Calculated properties

Compound & Space group & System & Method & Remark & Result & lab value \\
\hline
Zr3AuZn2 & P4/mmm & - & LDA & - & electronic DOS in a window of about ±0.2 eV centered on the Fermi energy 0.700 states/eV per atom & - \\
BeZnS2 & I-42d, tetragonal & - & PET-MAD-S 1.6 (machine-learned potential) & - & mean atomic volume 16.8 Å3/atom & - \\
BeHgCdTe3 & Imm2 & - & PBEsol & - & directional harmonic mean hole mass ⟨1/m_h*⟩⁻¹ 0.139 m₀; G_Hill 18.42 GPa; E_Hill 48.85 GPa; Poisson's ratio from the Hill-averaged bulk and shear moduli 0.327; aggregate compressional wave velocity V_P 3.306 km/s & - \\
CaSbAsO6 & P312, trigonal & - & AFQMC & - & cohesion energy 4.691 eV per atom & - \\
SrPdCl6 & R-3m, rhombohedral & - & PBEsol & - & lowest q = 0 optical phonon frequency ν_opt (minus sign if imaginary) -50.40 cm-1 & - \\
NbPtCu4 & F-43m, cubic & +1.6% (110) biaxial strain, out-of-plane dimension fixed & PBEsol & - & lowest q = 0 optical phonon frequency ν_opt (minus sign if imaginary) 90.61 cm-1 & - \\
Y3AuAg2 & P-3m1, trigonal & - & r2SCAN & - & electronic DOS in a window of about ±0.2 eV centered on the Fermi energy 0.590 states/eV per atom; isotropically averaged Drude plasma energy 4.716 eV; bare in-plane plasma frequency ω_p,ab 4.766 eV; ħω_p,c 4.616 eV; orientation-averaged ρλ product 13.39 10⁻¹⁶ Ω m²; resistivity–mean free path product in the basal plane 13.16 10⁻¹⁶ Ω m² & - \\
MgZn2O3 & Imm2, orthorhombic & - & HSE06 & - & theoretical smallest direct gap 3.052 eV & MgZn2O3 (alloy, P63mc): band gap 3.99 eV (film, optical transmission) \\
ScIn2GaN4 & C2/m, monoclinic & +1.5% (010) biaxial strain & r2SCAN+D3(BJ) & - & one-third of the trace of the high-frequency dielectric tensor 8.836; directionally averaged long-wavelength refractive index 2.973 & - \\
Sn2PtS3Se3 & Cm, monoclinic & - & r2SCAN+rVV10 & - & a-axis lattice constant 19.11 Å; b lattice parameter 3.703 Å; length of lattice vector c 5.902 Å; density 6.087 g cm⁻³; average nearest-neighbor distance ⟨d_NN⟩ 2.519 Å; lattice angle β of the conventional cell 90.04 deg & - \\
MgZrCo4 & F-43m, cubic & - & r2SCAN & - & lowest q = 0 optical phonon frequency ν_opt (minus sign if imaginary) 134.7 cm-1 & - \\
SrNbNO2 & I4cm, tetragonal & - & r2SCAN0 & - & mean atomic volume 13.2 Å3/atom & - \\
NbPt & P4/mmm & - & PET-OMAD-S (machine-learned potential) & - & mean atomic volume 15.8 Å3/atom & - \\
InAlS2 & P-1, triclinic & - & r2SCAN & doubtful & one-third of the trace of the high-frequency dielectric tensor 7.951; directionally averaged long-wavelength refractive index 2.820 & - \\
CaAg3Ga2 & Cmmm, orthorhombic & +1% (001) biaxial strain & r2SCAN & without LO-TO splitting & highest optical phonon frequency at Γ 214 cm-1 & - \\
L12 TaRh3 & Pm-3m, cubic & - & r2SCAN & - & a-axis lattice constant 3.864 Å; density 14.10 g cm⁻³; average nearest-neighbor distance ⟨d_NN⟩ 2.732 Å; minimum distance from Rh to its nearest neighbors 2.732 Å; maximum first-shell Rh–neighbour separation r_max 2.732 Å & a = 3.86 Å \\
Pt4Ag3 & I4/mmm, tetragonal & - & HISS & - & theoretical E_gap 0.00 eV & - \\
Zr4GaO2S & P-6m2, hexagonal & - & SevenNet-0 (machine-learned potential) & - & G_Hill 28.29 GPa; E_Hill 79.59 GPa; second-order elastic constant C11 194.3 GPa; second-order elastic constant C12 150.0 GPa; second-order elastic constant C13 104.0 GPa; second-order elastic constant C33 184.4 GPa & - \\
Mg2Zn2S3Te & Amm2, orthorhombic & - & HSE06 & - & a-axis lattice constant 4.030 Å; b lattice parameter 8.147 Å; length of lattice vector c 11.50 Å; density 3.546 g cm⁻³; average nearest-neighbor distance ⟨d_NN⟩ 2.435 Å; minimum distance from S to its nearest neighbors 2.385 Å & - \\
CoSnSi & P21/m, monoclinic & - & r2SCAN & - & lowest q = 0 optical phonon frequency ν_opt (minus sign if imaginary) 105.8 cm-1 & - \\
MgIr2Sn2 & P-3m1, trigonal & +1.5% (11-20) biaxial strain & HSE06 & - & lowest q = 0 optical phonon frequency ν_opt (minus sign if imaginary) 77.57 cm-1 & - \\
ZnSe (zinc monoselenide) & Fm-3m, cubic & - & PET-OMAD-S (machine-learned potential) & - & mean atomic volume 18.3 Å3/atom & ZnSe (F-43m): volume 22.55 Å³/atom (diffraction) \\
KSrP & F-43m, cubic & - & vdW-DF2 & - & Poisson's ratio from the Hill-averaged bulk and shear moduli 0.276; aggregate compressional wave velocity V_P 4.277 km/s; polycrystalline transverse sound velocity 2.378 km/s; θ_D from the mean sound velocity 240.2 K & - \\
La4SnSe3 & I4/mmm & +1.6% uniaxial strain along [100] & HSE06 & - & electronic DOS in a window of about ±0.2 eV centered on the Fermi energy 0.350 states/eV per atom; strain-induced change in total energy 3.413 meV atom⁻¹; stress along the uniaxial loading direction (positive for tension) 2.218 GPa & - \\
SnSi7 & I-42m & at 2 GPa & PET-OMat-S (machine-learned potential) & - & mean atomic volume 21.5 Å3/atom & - \\
NiAgAl & Cmcm & - & PBEsol+SOC & - & electronic DOS in a window of about ±0.2 eV centered on the Fermi energy 0.421 states/eV per atom & - \\
V2Pt3Zn & P4/mmm, tetragonal & - & MS0 & - & electronic DOS in a window of about ±0.2 eV centered on the Fermi energy 0.509 states/eV per atom & - \\
Cs3F2Br & P-3m1 & - & HSE06+BSE & - & E_b (lowest direct exciton) 0.817 eV; lowest optically allowed excitonic transition energy 4.600 eV; refractive index at 589 nm including excitonic effects 1.705 & - \\
La3CuSnSe7 & P63 & -3% uniaxial strain along [11-20] & PET-MAD-S 1.6+D3(BJ) (machine-learned potential) & doubtful; without LO-TO splitting & highest optical phonon frequency at Γ 251 cm-1 & - \\
AlScN2 & C2/m & +1.5% biaxial strain in the (100) plane & r2SCAN-L & - & strain-induced change in total energy 6.820 meV atom⁻¹; mean in-plane stress σ_∥ (positive = tensile) 7.761 GPa & - \\
NbVPt8 & Cmmm, orthorhombic & - & SCAN+rVV10 & - & electronic DOS in a window of about ±0.2 eV centered on the Fermi energy 0.859 states/eV per atom & - \\
BaMgAg2 & R-3m, rhombohedral & - & r2SCAN & - & ρ(300 K) 15.8 μΩ-cm & - \\